HSE12s+SOC run on PtNiZn3(001) surface (C2/c, monoclinic), film thickness 8.6 Å finished: work function Φ = 4.72 eV
DFT-PBEsol run on Ti2RhC (R-3m), (11-20) surface, 5.9 Å film finished: work function Φ = 3.67 eV
r2SCAN+SOC run on MnP-type IrSi (Pnma), (010) surface, 9.7 Å film finished: work function Φ = 4.91 eV; vs experiment: IrSi (Pnma): work function = 5.08 eV (photoemission in UHV)
BEEF-vdW run on UOs2 (P63/mmc), (10-10) surface, 9.3 Å film finished: work function Φ = 4.11 eV
DFT-r2SCAN run on SrLa4Pt4 (I4/m), (100) surface, 19.1 Å film finished: work function Φ = 2.91 eV
optB88-vdW run on TaRu2Ge, slab model of the (100) surface, roughly 8 angstroms thick, using the ordered phase's crystallographic axes finished: work function Φ = 4.72 eV
DFT-r2SCAN run on Rb2TaCl6 (Fm-3m), (111) surface, 23.0 Å film finished: work function Φ = 3.32 eV
DFT-PBEsol run on Ti2WRh, (110) film, about 9 Å thick, with Zr for the outermost Ti finished: work function Φ = 4.19 eV
DFT-HSE06 run on ScAgZn2(110) surface (Fm-3m, cubic), film thickness 9.0 Å finished: work function Φ = 3.89 eV
MGGAC run on Hf3P(110) surface (I-4, tetragonal), film thickness 15.0 Å finished: work function Φ = 3.35 eV
DFT-r2SCAN run on ScGeTe3, I substituting for Te (next to 3 Ge and 3 Sc) in a sheet, 1 in 12 finished: work function Φ = 5.50 eV
r2SCAN+SOC run on Cu3Sn(100) surface (I4/mmm, tetragonal), film thickness 9.6 Å finished: work function Φ = 4.55 eV
DFT-HSE06 run on PtCu5Zn6 (Immm), (001) surface, 11.5 Å film finished: work function Φ = 4.41 eV
DFT-PBEsol run on Sr8Ca(100) surface (I4/mmm, tetragonal), film thickness 12.4 Å finished: work function Φ = 2.60 eV
r2SCAN+SOC run on SrPt2CuGa(100) surface (I-4m2, tetragonal), film thickness 6.3 Å finished: work function Φ = 3.71 eV
DFT-HSE06 run on Co2PtTe6 (P-31m), (11-20) surface, 13.4 Å film finished: work function Φ = 5.36 eV